Simulation summary

the study of a defect (r²SCAN+rVV10, against HSE06's band edges) gives a Ga atom occupying a Sn lattice site in ordered ZnSnSb$_{1.5}$As$_{0.5}$ (C2) an energy of formation of the defect with the Fermi energy at the gap centre, in the growth limit that favours it of 0.06 eV and a defect formation energy at mid-gap on the lowest-energy site under the most favorable growth conditions of 0.06 eV. LDA predicts that Sn$_{2}$Te$_{2}$Se (R$\bar{3}$m) has a mean surface energy of the equilibrium morphology of 0.30 J m-2, a Wulff area fraction of the main facet family of 43 %, a flatness of the Wulff polyhedron of 2.313, an elongation of the Wulff polyhedron of 1, a degree of sphericity of the equilibrium crystal habit of 0.82 and a nanoparticle formation energy (size 5 nm) of -0.181 eV/atom. r²SCAN+rVV10 predicts that MnZn$_{7}$Mg$_{24}$Te$_{32}$ (P$\bar{4}$3m) (remark: the magnetic order is undecided) has a maximum local magnetic moment of 4.41 Bohr magnetons, a magnetic polarization J of 0.03 T and an energy by which FM order is favored over the best competing order of 0.0 meV per magnetic atom. DD-r²SCANH with spin-orbit coupling predicts that ordered Hf$_{0.875}$Ti$_{0.125}$O$_{2}$ (P2) has a calculated electronic band gap of 5.97 eV. r²SCAN gives Cu$_{5}$Pt$_{4}$ (I4/mmm) a calculated density of 15.32 g/cm³, an energy above the convex hull of competing phases of 40 meV/atom, a cohesive energy per atom of 4.82 eV/atom and a N(E$_{F}$) of 0.66 per eV per atom. Experimentally, CrB (Cmcm) has a volume of 8.55 Å³/atom (diffraction). r²SCAN gives tetragonal CrB (I41/amd) a mean atomic volume of 8.2 Å³/atom. PBEsol predicts that Hf$_{2}$BN (Cmcm) has a ΔH$_{f}$ of -1.35 eV/atom. r²SCAN+U gives a neutral missing Ti atom in V$_{2}$TiO$_{4}$ (Fd$\bar{3}$m) (Ti-rich regime) a formation energy E$_{f}$ of 4.67 eV. r²SCAN predicts that CuPd$_{4}$ (I4/m) has a ΔH$_{f}$ of -0.04 eV/atom. r²SCAN gives Mn$_{3}$Hf$_{2}$Si (P6$_{3}$/mmc) (remark: the magnetic order is undecided) a magnetization M of 0.24 μ_B/atom. r²SCAN+rVV10 gives Mg$_{4}$CsP$_{3}$ (R$\bar{3}$m) a mean atomic volume of 24.7 Å³/atom. HSE06 predicts that Al$_{4}$Ga$_{2}$O$_{9}$ (P$\bar{3}$c1) has a mean atomic volume of 8.8 Å³/atom.